According to DFT-PBE, tetragonal WSi2 [I4/mmm] has a volume per atom of 13.7 Å3/atom. As measured, WSi2 (I4/mmm) has a volume of 13.48 Å³/atom (diffraction).
At the rVV10 level, BiSnSbSe4 [#160] shows a volume per atom of 28.9 Å3/atom.
According to PET-MAD-S 1.6+D3(BJ) (machine-learned potential), Bi3SbSe3Te3 [#8] has a volume per atom of 31.3 Å3/atom.
According to DFT-PBE, Ga4PN3 [#215] has a volume per atom of 13.8 Å3/atom.